Formula & Symmetry & Case & Functional & Remark & Result & expt. \\
\hline
hcp Ag & - & (0001) in-plane biaxial strain of +1.5%, no out-of-plane cell relaxation & EAM (force field) & without LO-TO splitting & top optical phonon 162 cm-1 & - \\
ZrWS3Se & #156 & - & GFN1-xTB (tight binding) & doubtful: it relaxed to a cell whose proportions differ from the given one's by over 8% & shear modulus (Hill average) 22.87 GPa; Young's modulus (Hill average) 60.30 GPa; elastic constant C11 140.0 GPa; elastic constant C12 53.15 GPa; elastic constant C13 17.39 GPa & - \\
In2GaAsSb2 & P3m1 & - & PET-OMat-S (machine-learned potential) & - & volume 32 Å³/atom & - \\
AlB2-type WB2 & P6/mmm & - & r²SCAN & - & density of states within about 0.2 eV of the Fermi level 0.441 states/eV per atom; mean Fermi velocity 7.599 10⁵ m/s; shear modulus (Hill average) 158.1 GPa; Young's modulus (Hill average) 410.1 GPa; elastic constant C11 640.8 GPa; elastic constant C12 147.9 GPa & - \\
SrSiCS & - & nanosheet & rev-vdW-DF2 & doubtful & density of states within about 0.2 eV of the Fermi level 0.487 states/eV per atom & - \\
wurtzite LiF & P63mc & -2% biaxial strain in the (11-20) plane & WC & - & volume 10 Å³/atom & unstrained LiF (Fm-3m): volume 8.17 Å³/atom (diffraction) \\
CuNb3 & #221 & - & PET-OMat-S (machine-learned potential) & without LO-TO splitting & top optical phonon 227 cm-1 & - \\
TaAl2 & #191 & - & GGA-PBEsol & - & calculated band gap 0.0 eV & - \\
Sn3Ir2Fe & #65 & - & GGA-PBEsol & - & volume 19 Å³/atom & - \\
HgCaGeSe3 & #174 & - & GGA-PBE & - & mean electron mass 1.53 m_e & - \\
GaSe & - & nanosheet & PET-OMAD-S (machine-learned potential) & - & mean in-plane Young's modulus of the sheet 65.40 N/m & - \\
ZnMnSe2 & #164 & - & r²SCAN & - & largest spin moment on one atom 4.383 μB & - \\
Ta2Ba2O7 & #74 & +2.25% equibiaxial strain in (010) & r²SCAN & - & volume 15 Å³/atom & - \\
ordered MoS1.75Se0.25 & #6 & - & PET-OMAD-S+D3(BJ) (machine-learned potential) & - & volume 17 Å³/atom & - \\
ZrCo2Si2 & #139 & +3% equibiaxial strain in (001) & PET-OMAD-S (machine-learned potential) & - & energy relative to the unstrained cell 22.98 meV/atom; mean in-plane stress, positive in tension 8.910 GPa & - \\
Sn2Fe5MnGe2 & #8 & uniaxial [100] strain of +1% & PBE+rVV10L & - & net moment 1.1 μB/atom & - \\
MgCdGaAl3O8 & R3m & - & MACE-MPA-0 (machine-learned potential) & - & lowest optical phonon at the zone centre (negative if imaginary) 147.2 cm⁻¹ & - \\
AlCu2Ni & #166 & - & TPSS & - & volume 12 Å³/atom & - \\
In6Ni7Eu & #72 & - & PBE+U & - & net moment 0.5 μB/atom & - \\
Sc3InO6 & #8 & - & MACE-MPA-0 (machine-learned potential) & - & volume 13 Å³/atom & - \\
HfSiO4 & #141 & uniaxial [100] strain of +2.4% & HSE06@PBE & - & calculated smallest direct gap 7.501 eV & - \\
PtPdSe2S2 & P-1 & -3% uniaxial strain along [001] & PBE0@PBE & - & calculated band gap 1.4 eV & - \\
Au3As & Pm-3m & - & DFT-LDA & - & density of states within about 0.2 eV of the Fermi level 0.358 states/eV per atom & - \\
ZrHfPbBaO6 & #47 & uniaxial [010] strain of -1% & r²SCAN & - & volume 14 Å³/atom & - \\